DFT results

According to PBEsol, delafossite CuAlO2 in R-3m (at 12 GPa) has an isotropically averaged refractive index n(λ → ∞) of 2.412 and a refractive index difference ne − no of -0.398. According to PBE0, LiBePS4 in I-4 has a calculated smallest direct gap of 4.851 eV. At the optB88-vdW level, NaCl-type SrSe (-3.6% biaxial strain in the (001) plane, other dimensions held) shows an E_strain of 34.69 meV per atom and a mean biaxial stress (tension positive) of -5.511 GPa. At the PBE level, TaW in P4/nmm, tetragonal (remark: doubtful: it includes the strain energy of another functional's geometry) shows a formation energy per atom of -0.1 eV atom⁻¹. At the PET-OMat-S (machine-learned potential) level, zinc-blende GaAs in F-43m (-1.2% uniaxial strain along [110]) shows a volume per atom of 24 Å³ per atom. Measurements on unstrained GaAs (F-43m) find a volume of 22.59 Å³/atom (diffraction). According to r2SCAN, Pd2AuAgSn in P3m1, trigonal (on the lattice of Pd2AuInSn) has a calculated band gap of 0.0 eV. At the r2SCAN level, rock-salt LaP in Fm-3m (+0.75% uniaxial strain along [001]) shows an E_strain of 0.752 meV per atom and a uniaxial tensile stress (negative in compression) of 1.139 GPa. According to PBEsol, T2-MgAl2C2 has an effective mass of electrons of 0.36 m₀. At the GW (G0W0@PBEsol) level, B3 AlP (at 0.5 GPa) shows a calculated smallest direct gap of 4.158 eV. In the lab, AlP (F-43m) at ambient pressure shows a smallest direct gap of 3.56 eV (300 K). According to LDA, Cs3RbI4 in Pm-3m has an excess enthalpy over a mechanical mixture of Fm-3m RbI and Fm-3m CsI of 7.442 meV per atom. According to PET-OMat-S (machine-learned potential), Al has a volume per atom of 16 Å³ per atom. In the lab, it shows a volume of 16.60 Å³/atom (diffraction). At the PBEsol level, SrSi in Cmcm (remark: doubtful) shows an average band velocity magnitude at EF of 3.556 10⁵ m/s.